Within r2SCAN+rVV10, Al3CO2 in P21/c is found to have a volume of 12.6 Å³ per atom.

trigonal Mg3Rh2Sb4 in P3m1 was studied in r2SCAN+rVV10, where its formation energy equals -0.46 eV per atom.

Within r²SCAN, FeCoAl2 in P4/mmm is found to have a theoretical band gap of 0.00 eV.

Within HSE06, monoclinic GaV2O6 in Cm is found to have a formation energy of -2.29 eV per atom.

Within the RPA on two polymorphs, clinopyroxene MgGeO3 in C2/c is found to have a correction by the RPA to the energy above the start of 0.0 meV per atom and an energy above the start by the RPA of 0.0 meV per atom.

brannerite UTi2O6 was studied in r2SCAN+U, where its density equals 6.30 g/cm³ and its energy above competing phases equals -12 meV/atom. In experiments on it, the density is 6.35 g/cm³ (brannerite, single crystal).

Within r2SCAN+U, BaCoInO4 in P63 is found to have a largest atomic moment of 2.84 μB, a magnetisation of 0.00 T and a lead of parallel spins over the best other order of -1 meV per magnetic atom.

tetragonal V5FeNi2 in P-4m2 was studied in r²SCAN, where its formation energy equals -0.13 eV per atom.

Within r2SCANh, alpha-BeH2 in Ibam is found to have a volume of 7.8 Å³ per atom. Measurements on it find a volume of 8.09 Å³/atom (diffraction).

Within r²SCAN, rhombohedral Ca2CuSn2As in R3m is found to have a formation energy of -0.71 eV per atom.

monoclinic Cs4WS5 in P2_1/m (start: HSE06) was studied in derived from G0W0 from HSE06, where its widening of HSE06's gap by G0W0 equals 1.11 eV.

monoclinic NaHg6InSi4O4F24 in C2 was studied in HSEsol, where its theoretical band gap with spin-orbit coupling equals 2.96 eV, its density equals 6.91 g/cm³ and its energy above competing phases equals 79 meV/atom.